Task: estimate the revPBE result for Heusler LiPd2Ge (Fm-3m).
Answer: longitudinal wave velocity vl 4.24 km s⁻¹, shear-wave speed 1.87 km s⁻¹ and T_Debye 245 K
As measured, LiPd2Ge (Fm-3m) has a Debye temperature of 244 K (from the heat capacity's T³ term, on a polycrystal).